First-principles data

Formula, Space group, Case, Method, Remark, Result, experiment
NiCr2TiO6, #146, -, DFT-r2SCAN, -, largest single-site spin moment (m_max) 2.590 μB, -
Na4H12N8C8O11F, #8, -, HLE17, -, largest single-site spin moment (m_max) 0.565 μB, -
germanium(IV) sulfide, #137, "indium-on-germanium substitution, 1 in 18", r²SCAN+rVV10, -, largest single-site spin moment (m_max) 0.057 μB, -
KCeSiS4, #11, -, DFT-PBEsol, -, largest single-site spin moment (m_max) 0.956 μB, -
FeBi2F8, C2/m, "(001) surface, 8.8 Å film", r²SCAN+rVV10, -, largest single-site spin moment (m_max) 3.556 μB, -
Cs2IrOCl5(0 0 1), #63, 4.3 Å film, DFT-HSE06, -, largest single-site spin moment (m_max) 0.810 μB, -
orthorhombic CaVO3(1 0 0), -, 10.6 Å film, DFT-HSE06, -, largest single-site spin moment (m_max) 1.431 μB, -
K3DyV2O8, #164, -, LDA+U+SOC, not the ground state; doubtful, largest single-site spin moment (m_max) 4.839 μB; largest absolute orbital contribution to an atom's magnetic moment 3.447 μB, -
NaFeGe2O6 pyroxene(0 0 1), -, 7.9 Å film, DFT-HSE06, not the ground state, largest single-site spin moment (m_max) 4.176 μB, -
MgNiN(1 1 0), #123, 11.0 Å film, DFT-r2SCAN, doubtful, largest single-site spin moment (m_max) 0.778 μB, -
Mn3WO6, R-3, -, r²SCAN+rVV10, not the ground state, largest single-site spin moment (m_max) 4.297 μB, "Mn3WO6 (Ni3TeO6-type, R3): ordered moment = 4.4 μB (for Mn, 5 K, neutron powder diffraction)"
CaV2O5, Pmmn, -, LDA+U, not the ground state, largest single-site spin moment (m_max) 1.000 μB, -
MgGdAg(10-10), #189, 13.2 Å film, DFT-PBEsol, not the ground state; doubtful: the result may have an error that comes from the set-up or the analysis, largest single-site spin moment (m_max) 7.112 μB, -
NiGeO3, R-3, -, HISS, -, largest single-site spin moment (m_max) 1.772 μB, -
HfZr3S6Se2, Cm, "Bi substituting for Se (site 1 of 2), 12.5% Bi", r²SCAN0, -, largest single-site spin moment (m_max) 0.352 μB, -
Hf3MnIr2(1 1 0), #123, 4.6 Å film, DFT-r2SCAN, -, largest single-site spin moment (m_max) 3.528 μB, -
GdSeO3Cl, Pnma, "(010) surface, 10.5 Å film", DFT-r2SCAN, -, largest single-site spin moment (m_max) 6.915 μB, -
CoSe2, -, "(001) film, about 10 Å thick, with S for the outermost Se", DFT-HSE06, -, largest single-site spin moment (m_max) 1.050 μB, -
HfZrVS6, #8, "atomically thin sheet, 1 layer", r²SCAN+D3(BJ)-ATM, -, largest single-site spin moment (m_max) 1.077 μB, -
AcCuTeO6, #149, -, DFT-r2SCAN, -, largest single-site spin moment (m_max) 1.030 μB, -
BaIrPtO6, #149, -, BLYP, "doubtful: the moment doesn't fit the electron count, so bands are partly filled on this k-mesh", largest single-site spin moment (m_max) 1.170 μB, -
Cs6OTe2, #225, "arsenic-on-tellurium substitution, 25% As", PBEsol+SOC, "doubtful: differences from other cells or methods may come from unequal k-meshes, smearings or other settings", largest single-site spin moment (m_max) 0.323 μB, -
barium cobaltite(0 1 0), #63, 9.6 Å film, HISS, -, largest single-site spin moment (m_max) 2.201 μB, -
iron(II) pyrophosphate(0 1 0), #14, 4.9 Å film, DFT-HSE06, -, largest single-site spin moment (m_max) 3.575 μB, -